DFT results

GeSi$_{11}$ (space group P-4m2, #115) / GGA-PBEsol / computed widest gap near the Fermi level: 0.446 eV / computed gap between filled and empty levels: 0.446 eV
calcium lead oxide (Ca$_{2}$PbO$_{4}$) (space group Pbam, #55), v$_{Ca}$[0], simulation box of 28 atoms / HSE / computed widest gap near the Fermi level: 1.320 eV / computed gap between filled and empty levels: 0.628 eV / net spin moment of the cell: 2 μB / largest spin moment on one atom: 0.666 μB; vs experiment: undoped Ca2PbO4 (orthorhombic, Pbam): band gap = 2.94 eV (powder)
ordered Sc$_{0.5}$In$_{0.5}$N (space group R-3m, #166) / HSE / computed widest gap near the Fermi level: 2.150 eV / computed gap between filled and empty levels: 2.150 eV
SnGeSi2O8 (space group Cmm2), neutral O vacancy (next to 1 Ge, 1 O, 1 Si and 1 Sn), 24-atom cell / DFT-LDA / computed widest gap near the Fermi level: 2.240 eV / computed gap between filled and empty levels: 2.240 eV
BiCuSCl$_{2}$ (space group Cmcm, #63), Zn$_{Cu}$, 25% Zn-doped / PBEsol+D3(BJ) / computed widest gap near the Fermi level: 0.550 eV / computed gap between filled and empty levels: 0.000 eV; vs experiment: BiCuSCl2 (Cmcm): optical gap = 1.25 eV (at an unstated temperature, by diffuse reflectance, on a polycrystalline sample)
ordered PbS$_{0.6}$Se$_{0.4}$ (space group C2/m, #12), v$_{S}$[0] (site 1 of 2), simulation box of 30 atoms / SCAN (remark: doubtful: the k-points may have missed a band edge, or a crossing of bands) / computed widest gap near the Fermi level: 0.822 eV
Ge$_{2}$BiSb$_{3}$Te$_{8}$ (space group Pm, #6), v$_{Te}$[0] (site 6 of 8), simulation box of 28 atoms / HSE06@PBE / computed widest gap near the Fermi level: 0.310 eV / computed gap between filled and empty levels: 0.310 eV
SnSiGe2 (space group P1) / HSE / computed widest gap near the Fermi level: 0.770 eV / computed gap between filled and empty levels: 0.770 eV
lithium aluminum oxide (LiAl$_{5}$O$_{8}$) (space group Pmna, #53), v$_{O}$[0] (site 2 of 3), simulation box of 28 atoms / GGA-PBEsol / computed widest gap near the Fermi level: 2.623 eV / computed gap between filled and empty levels: 2.623 eV
2H-WTe$_{2}$ (space group P6$_{3}$/mmc, #194), Se$_{Te}$, 1/16 substitution / HSE06@PBE / computed widest gap near the Fermi level: 1.202 eV / computed gap between filled and empty levels: 1.202 eV; vs experiment: WTe2 (1T' monolayer, Pmn21): band gap = 0.06 eV (monolayer, film, doped, ARPES)
ordered Mg$_{0.6}$Zn$_{0.4}$O (space group I4/mmm, #139), Cd$_{Mg}$ (site 1 of 2), 1/15 substitution / HSE06@PBE / computed widest gap near the Fermi level: 3.896 eV / computed gap between filled and empty levels: 3.896 eV
hafnium zirconium sulfide (Hf$_{2}$ZrS$_{6}$), P$_{S}$ (next to 3 Hf) in a sheet, 1/18 substitution / GGA-PBEsol / computed widest gap near the Fermi level: 0.787 eV / computed gap between filled and empty levels: 0.000 eV